Simulation summary

Formula & Symmetry & System & Theory & Remark & Result & experimental value \\
\hline
Zn2STe & P3m1 & - & r²SCAN & without LO-TO splitting & highest phonon wavenumber at q = 0 (without LO–TO splitting) 327 cm⁻¹ & - \\
Hf3TiRh4P4 & P-43m & - & PET-OMat-S (machine-learned potential) & - & wavenumber of the lowest-lying optical phonon at the Brillouin zone centre (negative if imaginary) 104.1 cm⁻¹ & - \\
ZrTiVN3 & P312 & - & PBEsol & without LO-TO splitting & highest phonon wavenumber at q = 0 (without LO–TO splitting) 619 cm⁻¹ & - \\
Ba$_{4}$BiTeSBr & I$\bar{4}$m2 & - & rVV10 & - & mean atomic volume 40.6 A^3/atom & - \\
Pb$_{2}$SnSTe$_{2}$ & P3m1 & - & PBEsol & - & wavenumber of the lowest-lying optical phonon at the Brillouin zone centre (negative if imaginary) 32.06 cm⁻¹ & - \\
PtNiGeSi & Pmm2 & - & LDA & - & electronic density of states near the Fermi level (within about 0.2 eV) 0.236 states/eV per atom; Fermi velocity averaged over the Fermi surface 6.391 10⁵ m/s & - \\
Sn$_{3}$VS$_{7}$Te & P3m1 & - & rVV10 & - & incompressibility 36 GPa & - \\
CaPd$_{3}$ZnAl & P2/m & lattice parameters set to CaNi$_{3}$ZnAl values & r2SCAN+rVV10 & - & electronic density of states near the Fermi level (within about 0.2 eV) 0.357 states/eV per atom & - \\
MgC2 & P42/mnm & +0.5% biaxial strain in the (001) plane & r²SCAN & without LO-TO splitting & highest phonon wavenumber at q = 0 (without LO–TO splitting) 1969 cm⁻¹ & - \\
Sc3GaAl2N6 & P3m1 & on the lattice of In3GaAl2N6 & PBEsol & without LO-TO splitting & highest phonon wavenumber at q = 0 (without LO–TO splitting) 722 cm⁻¹ & - \\
ErNbAl$_{4}$ & F$\bar{4}$3m & - & PBEsol+U & - & mean atomic volume 17.4 A^3/atom & - \\
calcium silicon nitride & I$\bar{4}$2d & - & MS0 & - & mean atomic volume 12.1 A^3/atom & CaSiN2 (Pbca): volume = 12.11 Å³/atom (150 K, diffraction) \\
AlIn$_{2}$Te$_{2}$S$_{2}$ & Cm & - & PBEsol & - & mean atomic volume 24.6 A^3/atom & - \\
BaMgCu & P$\bar{6}$m2 & - & LDA & - & computed E$_{gap}$ 0.00 eV & - \\
magnesium metavanadate & C2/m & -1.6% (001) biaxial strain & r²SCAN & doubtful: this method may have relaxed the cell to another structure than the given one & mean atomic volume 12.8 A^3/atom & unstrained MgV2O6 (C2/m): volume = 11.28 Å³/atom (diffraction) \\
BiCuSeO & P4/nmm & at 12 GPa & PBEsol & doubtful & directionally averaged lattice thermal conductivity κ$_{L}$ at 300 K 4.100 W/(m K); phonon thermal conductivity κ$_{ph}$ in the plane normal to c at 300 K 4.746 W/(m K); lattice thermal conductivity κ$_{L}$ along c at 300 K 2.807 W/(m K); κ$_{l}$,avg (300 K, no isotope scattering) 4.113 W/(m K) & BiCuSeO (P4/nmm): thermal conductivity = 0.52 W/(m K) (298 K, lattice part, undoped); BiCuSeO (P4/nmm) at ambient pressure: thermal conductivity = 0.9 W/(m K) (298 K, lattice part) \\
CaCu$_{2}$SeS & C2/m & - & PET-MAD-S 1.6 (machine-learned potential) & - & shear modulus (VRH average) 33.56 GPa; Young's modulus (Voigt–Reuss–Hill average) 87.09 GPa; maximum phonon frequency at Γ (simulation cell) 287.9 cm⁻¹; alloy formation enthalpy from the P$\bar{3}$m1 parent compounds CaCu$_{2}$S$_{2}$ and CaCu$_{2}$Se$_{2}$ 4.748 meV atom⁻¹; Poisson's ratio (Hill) 0.298; polycrystalline longitudinal elastic wave velocity v$_{l}$ 4.809 km s⁻¹ & - \\
BaLaCu$_{2}$Bi$_{2}$ & P$\bar{3}$m1 & - & SevenNet-0 (machine-learned potential) & - & C$_{44}$ 14.69 GPa; Poisson's ratio (Hill) 0.349; polycrystalline longitudinal elastic wave velocity v$_{l}$ 2.886 km s⁻¹; polycrystalline transverse sound velocity 1.388 km s⁻¹; Debye temperature Θ$_{D}$ from the average sound velocity 151.6 K & - \\
V$_{3}$Ge & P4/mmm & - & HSE06 & - & computed E$_{gap}$ 0.00 eV & V3Ge (Pm-3n): band gap = 0 eV (a metal, no gap) \\
chalcopyrite AgGaSe2 & I-42d & - & B3PW91 & - & computed smallest direct gap 1.625 eV & band gap = 1.8 eV (chalcopyrite, 298 K, direct) \\
LiHg$_{2}$BSe$_{4}$ & I$\bar{4}$ & - & MACE-MPA-0 (machine-learned potential) & - & ΔE$_{f}$ -0.36 eV atom⁻¹ & - \\
Ni$_{2}$Zn$_{2}$Ge & P$\bar{3}$m1 & - & PBEsol & - & C$_{33}$ 243.4 GPa; C$_{44}$ 55.32 GPa; intraband plasma frequency ω$_{p}$ (isotropic average) 6.114 eV; Drude ħω_p (ab-plane component) 6.603 eV; Drude plasma energy ħω_p along the c axis 4.995 eV; mean ρ$_{0}$ × λ over crystal directions 8.989 10⁻¹⁶ Ω m² & - \\
ordered Zn$_{0.5}$Cd$_{0.5}$Ge$_{0.5}$Si$_{0.5}$As$_{2}$ & I$\bar{4}$ & - & vdW-DF3-opt2 & - & ΔE$_{f}$ -0.05 eV atom⁻¹ & - \\
IrPSe & Pmn21 & - & PBEsol & - & wavenumber of the lowest-lying optical phonon at the Brillouin zone centre (negative if imaginary) 118.1 cm⁻¹; average electronic part of the relative permittivity 16.18; directionally averaged lattice thermal conductivity κ$_{L}$ at 300 K 54.08 W/(m K); κ$_{l}$,avg (300 K, no isotope scattering) 56.23 W/(m K); isotropically averaged refractive index n(λ → ∞) 4.023 & - \\
YS2 & C2/m & - & r²SCAN & - & lattice parameter a 8.835 Å; cell parameter along the b axis 4.282 Å; c 7.324 Å; density 3.686 g/cc; mean nearest-neighbour (NN) spacing 2.513 Å; average nearest-neighbor distance around Y (CN = 7) 2.805 Å & YS2 (phase not stated): density = 4.35 g/cm³ (x-ray) \\
MnW$_{3}$B$_{8}$ & Fmmm & - & PBEsol & not the ground state & electronic density of states near the Fermi level (within about 0.4 eV) 0.449 states/eV per atom; spin polarization around the Fermi energy 9.00 %; shear modulus (VRH average) 150.9 GPa; Young's modulus (Voigt–Reuss–Hill average) 388.0 GPa; maximum phonon frequency at Γ (simulation cell) 879.5 cm⁻¹; largest atomic spin magnetic moment 2.846 μB & - \\
GaAlO$_{3}$ & R3c & - & PET-OMat-S (machine-learned potential) & - & mean atomic volume 9.4 A^3/atom & - \\
Ta2W2Mo & I4mm & - & MACE-MPA-0 (machine-learned potential) & - & C$_{44}$ 88.94 GPa; Poisson's ratio (Hill) 0.342; polycrystalline longitudinal elastic wave velocity v$_{l}$ 5.274 km s⁻¹; polycrystalline transverse sound velocity 2.587 km s⁻¹; Debye temperature Θ$_{D}$ from the average sound velocity 338.1 K & - \\
ordered Mg$_{0.5}$Zn$_{0.5}$PbSe$_{2}$ & P$\bar{4}$2m & lattice parameters set to MgCd$_{2}$ZnSe$_{4}$ values & EV93 & - & computed E$_{gap}$ 0.60 eV & - \\
AlGaSe5 & I-4 & - & HSE06 & - & wavenumber of the lowest-lying optical phonon at the Brillouin zone centre (negative if imaginary) 76.47 cm⁻¹ & - \\
ZrSnPtS$_{6}$ & P3m1 & [1$\bar{1}$00], [0001] shear strain component = +1.5% & rVV10 & without LO-TO splitting & highest phonon wavenumber at q = 0 (without LO–TO splitting) 339 cm⁻¹ & - \\
ordered Sn$_{0.75}$Ge$_{0.25}$S$_{0.5}$Se$_{1.5}$ & P3m1 & +0.8% (0001) biaxial strain & r2SCAN+D3(BJ) & - & E$_{strain}$ 1.376 meV atom⁻¹; avg. in-plane stress (+ = tension) 1.110 GPa & - \\